Simulation summary

orthorhombic Cu2GeS3 [Cmc21] by DFT-HSE06 → computed bandgap 1.56 eV; vs experiment: Cu2GeS3 (Cc): band gap 1.65 eV (powder, 295 K, quantum-efficiency edge)
Ruddlesden-Popper Sr2TiO4 by r2SCAN+D3(BJ)-ATM → computed bandgap 2.44 eV; vs experiment: band gap 3.52 eV (powder, 295 K, diffuse reflectance)
β-TeO3, uniaxially strained by +0.8% along [0001] by DFT-HSE06 → computed bandgap 2.86 eV; vs experiment: unstrained TeO3 (VF3-type rhombohedral (phase I, beta-TeO3), R-3c): band gap 3.25 eV (powder)
Mg2CdZnO4 [R-3m] by DFT-HSE06 → computed bandgap 3.42 eV
monoclinic In2Ga3AlNP5 [Cm] by DFT-HSE06 → computed bandgap 0.52 eV
powellite (CaMoO4), ε_biax = +1% in the (001) plane by RS-DDH → computed bandgap 5.82 eV; vs experiment: unstrained CaMoO4 (tetragonal scheelite, I41/a): band gap 3.79 eV (powder, UV-vis diffuse reflectance)
Mg2Zn2S3Te [R3m], +1.5% biaxial strain in the (0001) plane, other dimensions held by M05 → computed bandgap 2.19 eV
tetragonal Cs2InCl5 [I4mm] by r2SCAN+D4 → computed bandgap 4.10 eV
GaBNAs [P-6m2] by B3PW91 → computed bandgap 0.87 eV
rhombohedral Sr2AsCl [R-3m] by r2SCANh → computed bandgap 2.18 eV
rhombohedral CaMgSe2 [R3m] by r2SCANh → computed bandgap 3.17 eV
tetragonal YLuV2Se8 [I-4] by r2SCAN+SOC → computed bandgap 0.26 eV
InVO4-V, ε_biax = +1.5% in the (001) plane by DFT-r2SCAN → computed bandgap 1.98 eV
monoclinic SiSSe [C2/m], pressurized to 1 GPa by HSE06+D3 → computed bandgap 3.16 eV
orthorhombic CdHg4S2Se3 [Imm2] by AM05 → computed bandgap 0.00 eV
PbCdSnS3 [P3m1], -0.75% biaxial strain in the (0001) plane by DFT-HSE06 → computed bandgap 0.83 eV
Sn2TiSe6 [C2/m] by DFT-HSE06 → computed bandgap 0.00 eV
monoclinic CuBi2CrO6 [C2/m] by optB88-vdW → computed bandgap 0.00 eV
Hg4CdSe2Te3 [Imm2], on the lattice of Hg4ZnSe2Te3 by DFT-r2SCAN → computed bandgap 0.00 eV
tetragonal Hg2GeTe4 [I-4], +2.25% shear deformation between [001] and [100] by DFT (LDA) (remark: doubtful: the gap is so narrow that the bands may be crossed or inverted) → computed bandgap 0.05 eV; vs experiment: unstrained Hg2GeTe4 (I-4): band gap 0.4 eV (polycrystal, Goldsmid-Sharp estimate from the measured Seebeck maximum)
trigonal AlAsSiSe [P3m1], +2% strain along the [11-20] axis, no transverse cell relaxation by HSE06+D3 → computed bandgap 1.59 eV
monoclinic La2AuZn [Pm] by DFT-r2SCAN → computed bandgap 0.00 eV
tetragonal ordered NaCl0.5Br0.5 [P4/mmm] by DFT-r2SCAN → computed bandgap 5.44 eV
ZnWS4 [P2/c] by r2SCAN+rVV10+SOC → computed bandgap 0.00 eV